Calculated properties

When the PdNiSi2 (010) surface (Pmn21) (10.7-Å-thick slab) is calculated with DFT (PBEsol), the average nearest-neighbor distance is 2.329 Å, the z_max − z_min of the slab's atomic positions is 9.506 Å and the closest atom–atom distance is 2.248 Å.

We ran hybrid DFT (HSE06) on the rock-salt CaTe (110) surface (6.7-Å-thick slab) and found that its ionization potential (IP) is 4.35 eV.

We ran SevenNet-0+D3(BJ) (machine-learned potential) on the Cd_Bi defect (site 2 of 2) in Bi2O2BrCl (Imma) (site fraction 1/8) and found that its ΔE_sub is 1.43 eV.

When the v_Si^0 defect (4-fold site) in FeNiSi4 (R-3m) (24-atom supercell, referenced to the pure elements) is calculated with DFT (PBE), the E_f is 2.08 eV.

When the v_Pd^0 defect in sudburyite (PdSb) (P63/mmc) (in the antimony-rich limit, using a cell of 32 atoms) is calculated with PET-OMat-S (machine-learned potential), the E_f is 0.17 eV.

We ran DFT (PBEsol) on the Al_Zn defect (site 2 of 3) in Zn5Ga (P-6m2) (doped with 20% aluminum) and found that its density of electronic states g(E) within roughly 0.4 eV on either side of the Fermi level is 0.307 states/eV per atom.

We ran LDA+U on a sheet of CuSnO2 (P4mm) (thickness of 3 layers) (remark: doubtful) and found that its density of electronic states g(E) within roughly 0.2 eV on either side of the Fermi level is 0.326 states/eV per atom.

When Nb2CN (R-3m) is calculated with DFT (PBE), the a is 3.154 Å, the cell parameter along the c axis is 15.50 Å, the crystal density is 7.900 g/cm3, the average nearest-neighbor distance is 2.206 Å and the closest atom–atom distance is 2.178 Å.

We ran SevenNet-l3i5 (machine-learned potential) on the Cd_Pd defect (4-fold site) in Pd2Si (Pnma) (site fraction 1/16) (remark: doubtful: it relaxed to a cell whose proportions differ from the given one's by over 8%) and found that its ΔE_sub is 2.04 eV.

We ran DFT (PBEsol) on the Lu_La defect in LaMn2Li3 (P6/mmm) (site fraction 1/6) and found that its density of electronic states g(E) within roughly 0.4 eV on either side of the Fermi level is 0.823 states/eV per atom, its spin polarisation of the electronic states near the Fermi level is 1.95 %, its total magnetic moment per cell is 0.101 μB and its maximum spin magnetic moment on a single atom is 3.340 μB.

When a sheet of InFe3O4Cl4 is calculated with DFT (LDA) (remark: not the ground state), the E_vac − E_F is 6.77 eV.

When Ga3AlN4 (Pm) is calculated with PBE0@PBE, the calculated largest energy gap near the Fermi level is 4.383 eV and the calculated electronic gap between occupied and empty levels is 4.383 eV. When Al0.25Ga0.75N (alloy) is measured, the optical gap is 4.2 eV (film, nanostructure, 10 K, approximate absorption edge, waveguide layer in GaN quantum dot heterostructure, photoluminescence excitation).

We ran DFT (LDA) on a sheet of CdCl2-type CoCl2 (thickness of 5 layers) and found that its calculated energy gap is 0.00 eV. As measured, CoCl2 (R-3m) has a band gap of 3.9 eV (film, 1 layer, scanning tunnelling spectroscopy at low temperature).

We ran MEAM (force field) on TiNi3Al2 (P-3m1) and found that its wavenumber of the lowest-lying optical phonon at the Brillouin zone centre (negative if imaginary) is 157.2 cm-1.

When CdTe is calculated with PBE0@PBE, the calculated energy gap is 1.91 eV. Experimentally, CdTe (F-43m) has a band gap of 1.45 eV (298 K).

When Cu4MnCdSn2S8 (Amm2) is calculated with PET-OMat-S (machine-learned potential), the transverse acoustic velocity v_T in polycrystalline form is 2.313 km/s and the θ_D from the mean sound velocity is 279.5 K.

When the GaP (110) surface (13.5-Å-thick slab) is calculated with PBE+D3(BJ) (remark: doubtful: it includes the strain energy of another functional's geometry), the specific surface energy is 1.04 J m⁻². Experimentally, the (110) surface of GaP (F-43m) has a surface energy of 1.9 J/m² (zinc-blende, (110) face).

When the FeB-type TiSi (001) surface (Pnma) (7.5-Å-thick slab) is calculated with DFT (PBE), the calculated energy gap is 0.00 eV. As measured, bulk TiSi (Pnma) has a band gap of 0 eV (metallic, no gap).

When the ZrWC2 (11-20) surface (P-6m2) (6.1-Å-thick slab) is calculated with DFT (PBEsol) (remark: doubtful), the density of electronic states g(E) within roughly 0.2 eV on either side of the Fermi level is 0.379 states/eV per atom.

When the La_Sr defect in SrCaC2As4 (Pmmm) (site fraction 1/4) is calculated with DFT (LDA), the density of electronic states g(E) within roughly 0.4 eV on either side of the Fermi level is 0.277 states/eV per atom.

We ran DFT (PBEsol) on the PdSn4 (001) surface (Ccce) (9.6-Å-thick slab) (remark: doubtful: the cells may differ in a second way, such as a distortion that only some of them made, so their differences needn't come from the stated change) and found that its specific surface energy is 0.81 J m⁻².

When the v_P^0 defect in Ga4PAs3 (I-42m) (32-atom host supercell) is calculated with DFT (PBE), the calculated largest energy gap near the Fermi level is 0.477 eV and the calculated electronic gap between occupied and empty levels is 0.000 eV. In the lab, Ga4PAs3 (alloy, F-43m) shows a band gap of 1.72 eV (film, photoluminescence).

When SrCu2As2 (I4/mmm) is calculated with RPBE, the calculated energy gap is 0.00 eV. In the lab, SrCu2As2 (I4/mmm) shows a band gap of 0 eV (a metal, no gap).

We ran PBE0@PBE on the In_Ga^0 defect (next to 1 As and 3 P) in In2Ga3P3As2 (Cm) (30-atom host supercell) and found that its calculated largest energy gap near the Fermi level is 1.885 eV and its calculated electronic gap between occupied and empty levels is 1.885 eV.

When Ge3Sn2SiN8 (Pm) is calculated with DFT (PBEsol), the mean interatomic distance between silicon and its 4 nearest neighbouring atoms is 1.797 Å and the mean interatomic distance between tin and its 4 nearest neighbouring atoms is 2.007 Å.

When the Hf2TiN3 (001) surface (Immm) (14.0-Å-thick slab) is calculated with DFT (PBEsol), the density of electronic states g(E) within roughly 0.2 eV on either side of the Fermi level is 0.507 states/eV per atom.

When SiGe3O8 (C2) is calculated with PBE+D3 (remark: doubtful: it includes the strain energy of another functional's geometry), the E_f is -1.91 eV atom⁻¹.

When SnSiGe2 (P-4m2) is calculated with DFT (LDA), the bulk elastic modulus is 69 GPa.

When B substituting for C in Si2CO6 (C2) (1 in 6) is calculated with DFT (PBEsol), the a is 7.616 Å, the b-axis length is 4.852 Å, the cell parameter along the c axis is 5.091 Å, the average bond length at the dopant site (4 nearest neighbors) is 1.452 Å and the change in average atomic volume is 1.228 %.

When Mg substituting for Al in GaAlPSb (R3m) (1 in 7) is calculated with DFT (PBE) (remark: doubtful: it includes the strain energy of another functional's geometry), the ΔE_sub is 0.56 eV.

When the ZrSnS4 (110) surface (Imma) (5.1-Å-thick slab) is calculated with HSE06@PBE, the calculated energy gap is 1.92 eV.

When the fluorite-type LuH2 (111) surface (Fm-3m) (11.6-Å-thick slab) is calculated with r²SCAN+D3(BJ), the E_vac − E_F is 2.90 eV.